DFT results

compound & symmetry & case & functional & remark & result & measured \\
\hline
GeS2 & P4_2/nmc, no. 137 & substitutional Pb impurity at the Ge site (Pb_Ge), 1 in 18 & TASK & - & theoretical widest gap near the Fermi level 1.395 eV; theoretical gap between filled and empty levels 1.395 eV & undoped GeS2 (amorphous): optical gap = 3.07 eV \\
Nb2Li6PO6 & P1, no. 1 & middle pair & HISS & doubtful: the moment doesn't fit the electron count, so bands are partly filled on this k-mesh & theoretical widest gap near the Fermi level 0.750 eV; theoretical gap between filled and empty levels 0.000 eV; net spin moment of the cell 1 μB; largest spin moment on one atom 0.317 μB & - \\
K4RuN6O12 & R-3 & neutral N vacancy, 46-atom cell & LC-ωPBE & - & theoretical widest gap near the Fermi level 8.864 eV; theoretical gap between filled and empty levels 8.864 eV; net spin moment of the cell 1 μB; largest spin moment on one atom 0.341 μB & - \\
MgSnPAs & I212121 & - & mBJ & - & theoretical widest gap near the Fermi level 1.699 eV; theoretical gap between filled and empty levels 1.699 eV & - \\
Pb2CdSnTe4 & R3m & neutral Cd-on-Te antisite (next to 3 Cd and 3 Pb), 32-atom cell & HSE06 & - & theoretical widest gap near the Fermi level 0.351 eV; theoretical gap between filled and empty levels 0.000 eV & - \\
cubic ZrBaO3 & - & neutral interstitial O (O_i), 40-atom cell & r²SCAN & - & theoretical widest gap near the Fermi level 3.446 eV; theoretical gap between filled and empty levels 3.446 eV & undoped ZrBaO3 (cubic perovskite, Pm-3m): band gap = 5.3 eV \\
Al2B5N7 & Cm, no. 8 & neutral B vacancy (V_B) (site 1 of 3), 42-atom cell & GW (G0W0 from r²SCAN) & doubtful & theoretical widest gap near the Fermi level 1.423 eV & - \\
Tl4PbTe3 & I4/mcm & Sb substituting for Te (10-fold site), 8.33% Sb & HSE06 & - & theoretical widest gap near the Fermi level 0.479 eV; theoretical gap between filled and empty levels 0.000 eV & undoped Tl4PbTe3 (tetragonal, I4/mcm): band gap = 0.19 eV (single crystal, ellipsometry / UV-vis diffuse reflectance) \\
SnS2 & R-3m, no. 166 & - & DD-r²SCANH & - & theoretical widest gap near the Fermi level 2.552 eV; theoretical gap between filled and empty levels 2.552 eV & SnS2 (phase not stated): band gap = 2.18 eV (bulk) \\
In2Si2O7 & C2/m, no. 12 & substitutional W impurity at the Si site (W_Si), 25% W & DD-RSH-CAM & - & theoretical widest gap near the Fermi level 3.471 eV; theoretical gap between filled and empty levels 2.506 eV; net spin moment of the cell 2 μB; largest spin moment on one atom 0.979 μB & - \\
ZnVO3 & Cmcm & P substituting for O (4-fold site), 1 in 18 & HSE06 & doubtful & theoretical widest gap near the Fermi level 1.775 eV & - \\
ordered Cd0.875Hg0.125S0.75Se0.25 & P3m1, no. 156 & - & B3PW91 & - & theoretical widest gap near the Fermi level 1.521 eV; theoretical gap between filled and empty levels 1.521 eV & - \\
YC3O6H3 & R3m, no. 160 & - & HSE06 & - & theoretical widest gap near the Fermi level 5.906 eV; theoretical gap between filled and empty levels 5.906 eV & - \\
Ti2HfMg3N6 & C2/m, no. 12 & - & HSE06 & - & theoretical widest gap near the Fermi level 1.528 eV; theoretical gap between filled and empty levels 1.528 eV & - \\
ordered Cd0.5Zn0.5Se & C2, no. 5 & neutral Zn vacancy (V_Zn) (site 1 of 3), 36-atom cell & r²SCAN+D3(BJ)-ATM & doubtful: the moment doesn't fit the electron count, so bands are partly filled on this k-mesh & theoretical widest gap near the Fermi level 1.281 eV; theoretical gap between filled and empty levels 0.000 eV & undoped Cd0.5Zn0.5Se (alloy, F-43m): band gap = 2.1 eV (experimental value quoted from Adachi's 2009 compilation) \\
Sn4Pb8S9BrSe2 & P1, no. 1 & middle pair & HSE06 & - & theoretical widest gap near the Fermi level 0.263 eV; theoretical gap between filled and empty levels 0.000 eV & - \\
LuYLa2O6 & R3, no. 146 & neutral Lu-on-La antisite (Lu_La) (site 2 of 2), 30-atom cell & B3PW91 & - & theoretical widest gap near the Fermi level 5.839 eV; theoretical gap between filled and empty levels 5.839 eV & - \\
NaH4O2I & P-1, no. 2 & substitutional Cl impurity at the I site (Cl_I), 1 in 6 & MS0 & - & theoretical widest gap near the Fermi level 4.364 eV; theoretical gap between filled and empty levels 4.364 eV & - \\
beta-FeSi2 & - & substitutional Hf impurity at the Fe site (Hf_Fe) (site 2 of 2), 1 in 16 & DD-RSH-CAM & - & theoretical widest gap near the Fermi level 0.896 eV; theoretical gap between filled and empty levels 0.896 eV & undoped FeSi2 (β, Cmce): band gap = 0.85 eV (direct) \\
ordered LiCl0.5Br0.5 & P-4m2, no. 115 & - & DD-PBE0 & - & theoretical widest gap near the Fermi level 8.107 eV; theoretical gap between filled and empty levels 8.107 eV & - \\
B1 PbSe & - & substitutional Na impurity at the Pb site (Na_Pb), 3.7% Na & LDA & - & theoretical widest gap near the Fermi level 0.460 eV; theoretical gap between filled and empty levels 0.000 eV & undoped PbSe (Fm-3m): band gap = 0.26 eV (295 K, optical absorption edge) \\
breyite (CaSiO3) & P-1, no. 2 & - & LDA & - & theoretical widest gap near the Fermi level 4.795 eV; theoretical gap between filled and empty levels 4.795 eV & - \\
ordered Ga0.75Al0.25P & P3m1, no. 156 & neutral Ga-on-P antisite (Ga_P) (site 3 of 8), 48-atom cell & HSE06 & doubtful: the moment doesn't fit the electron count, so bands are partly filled on this k-mesh & theoretical widest gap near the Fermi level 0.658 eV; theoretical gap between filled and empty levels 0.000 eV; net spin moment of the cell 1 μB; largest spin moment on one atom 0.163 μB & - \\
KTaO3 & Pm-3m & neutral O interstitial, 40-atom cell & HSEsol & - & theoretical widest gap near the Fermi level 3.040 eV; theoretical gap between filled and empty levels 3.040 eV & KTaO3 (Pm-3m): band gap = 3.5 eV (n-type) \\
Mn3Rb2S4 & Ibam, no. 72 & - & SOGGA11 & not the ground state & theoretical widest gap near the Fermi level 0.473 eV; theoretical gap between filled and empty levels 0.473 eV & - \\
ZnS & Cm, no. 8 & - & DD-r²SCANH & - & theoretical widest gap near the Fermi level 3.960 eV; theoretical gap between filled and empty levels 3.960 eV & ZnS (β, F-43m): band gap = 3.6 eV (0 K) \\
SnSrO3 & Imma, no. 74 & - & AM05 & - & theoretical widest gap near the Fermi level 1.907 eV; theoretical gap between filled and empty levels 1.907 eV & SnSrO3 (Pnma): band gap = 3.93 eV \\
chalcopyrite GaAgTe2 & - & - & HSE06 & - & theoretical widest gap near the Fermi level 1.174 eV; theoretical gap between filled and empty levels 1.174 eV & band gap = 1.32 eV (chalcopyrite, 298 K, direct) \\
WSSe & - & sheet & HSE06 & - & theoretical widest gap near the Fermi level 2.103 eV; theoretical gap between filled and empty levels 2.103 eV & - \\
ZnY2O4 & C2/m, no. 12 & - & PBEsol & - & theoretical widest gap near the Fermi level 3.128 eV; theoretical gap between filled and empty levels 3.128 eV & - \\
KCa2O6I & R3 & neutral Ca-on-I antisite, 40-atom cell & mBEEF & - & theoretical widest gap near the Fermi level 1.270 eV; theoretical gap between filled and empty levels 0.240 eV & - \\
ordered Mg1.5Cd0.5SnO3 & Pm, no. 6 & - & MS1 & - & theoretical widest gap near the Fermi level 1.487 eV; theoretical gap between filled and empty levels 1.487 eV & - \\